crystal & space group & case & method & remark & result & observed \\
\hline
Th3C2O & Immm & - & isotropic Eliashberg theory in PBEsol & - & superconducting temperature by isotropic Eliashberg theory 2.1 K & - \\
YCu3Ru4O12 & Im-3 & - & DFT (r2SCAN) & - & volume 10.2 Å³/atom & - \\
(210) Sc2Zr2O7 surface & Fd-3m & - & DFT (r2SCAN) & perhaps lowered by a distortion & surface energy 0.79 J/m2 & - \\
ScGaO3 & Pna2_1 & - & r2SCAN+rVV10, an upper bound & - & depth of the polar well 93.7 meV per atom; barrier to reversing the polarisation 188.4 meV per atom & - \\
Ba8Ti3Nb4O24 & P3m1 & - & r2SCANh & - & volume 14.0 Å³/atom & - \\
BaMnS2 & Pnma & - & r2SCAN+rVV10 & - & largest atomic moment 3.98 μB; magnetisation 0.00 T; lead of parallel spins over the best other order -163 meV per magnetic atom & - \\
Si2BP & I-42d & - & hybrid DFT (HSE06) & - & complexity factor of the electrons in HSE06 2.5; electron mass in HSE06, in the lightest direction 0.22 mₑ; electron mass in HSE06, in the heaviest direction 1.84 mₑ; least vertical distance from the electrons' band to the next, near its edge, in HSE06 0.00 eV; assured complexity factor of the electrons in HSE06 1.8; assured density-of-states mass of the electrons in HSE06 0.54 mₑ & - \\
YZr2Ru3 & P-3m1 & - & DFT (r2SCAN) & - & formation energy -0.59 eV/atom & - \\
Y4Ti3O12 & P1 & - & DFT (r2SCAN) & - & computed band gap 3.40 eV & - \\
(10-17) Ta5W2 surface & R-3m & - & DFT (r2SCAN) & - & work function 4.83 eV & - \\
ScHf2NbCo8 & R3m & (10-11) surface, no spin & DFT (PBEsol) & - & surface energy 2.65 J/m2 & - \\
ZnIn2SnSb4 & I-42m & - & hybrid DFT (HSE06) & - & computed band gap 0.41 eV & - \\
Ba3Y4O9 & R3 & - & hybrid DFT (HSE06) & - & computed least direct gap 5.12 eV & band gap 5.59 eV (powder, diffuse reflectance) \\
VAlB4 & P6/mmm & - & DFT (r2SCAN) & - & formation energy -0.38 eV/atom & - \\
grossite calcium dialuminate & - & - & hybrid DFT (HSE06) & - & lattice thermal conductivity along a at 300 K by the Boltzmann equation in HSE06 8.92 W/(m K); lattice thermal conductivity along b at 300 K by the Boltzmann equation in HSE06 8.21 W/(m K); lattice thermal conductivity along c at 300 K by the Boltzmann equation in HSE06 11.85 W/(m K); free path beyond which half of the heat is carried at 300 K by the Boltzmann equation in HSE06 42.0 nm; mean lattice thermal conductivity with one isotope of each element at 300 K by the Boltzmann equation in HSE06 9.82 W/(m K); share of the heat-carrying phonons' scattering that is by four-phonon collisions at 300 K by the Boltzmann equation in HSE06 6.5 % & - \\
Pt8Ga2As & P4/mmm & - & DFT (r2SCAN) & - & net magnetic moment 0.00 μB/atom & - \\
SrZn5 & P6/mmm & - & DFT (r2SCAN) & - & formation energy -0.24 eV/atom & - \\
strontium metaborate (SrB2O4) & Pbcn & - & r2SCAN+rVV10 & - & lattice thermal conductivity along a at 300 K by the Boltzmann equation in r2SCAN 2.33 W/(m K); lattice thermal conductivity along b at 300 K by the Boltzmann equation in r2SCAN 9.72 W/(m K); lattice thermal conductivity along c at 300 K by the Boltzmann equation in r2SCAN 2.09 W/(m K); free path beyond which half of the heat is carried at 300 K by the Boltzmann equation in r2SCAN 7.5 nm; mean lattice thermal conductivity with one isotope of each element at 300 K by the Boltzmann equation in r2SCAN 4.95 W/(m K); share of the heat-carrying phonons' scattering that is by four-phonon collisions at 300 K by the Boltzmann equation in r2SCAN 24.0 % & - \\
K4ZnBi2 & R-3m & - & hybrid DFT (HSE06) & - & computed least direct gap 1.03 eV & - \\
(10-10) Ti3Nb3Sn2 surface & R32 & - & DFT (r2SCAN) & - & work function 3.88 eV & - \\
Bi3Te4 & R-3m & - & PBEsol with the coupling to phonons & - & Sommerfeld coefficient γ 13.17 mJ/(mol K²) & - \\
ZnAlSbTe & R3m & temperature: 600, carriers: electrons, doping: 19 & strained cells' stresses (r2SCAN+rVV10) & - & longitudinal modulus, as AMSET was given it 92 GPa & - \\
W2Mn3Si & P6_3/mmc & - & DFT (r2SCAN) & - & largest atomic moment 1.90 μB; magnetisation 0.00 T; size of the spin polarisation at Fermi level 0.00 %; lead of parallel spins over the best other order -23 meV per magnetic atom & - \\
FeCo6 & C2/m & - & r2SCAN+rVV10 & - & largest atomic moment 2.95 μB; magnetisation 2.17 T; size of the spin polarisation at Fermi level 69 %; lead of parallel spins over the best other order 176 meV per magnetic atom & - \\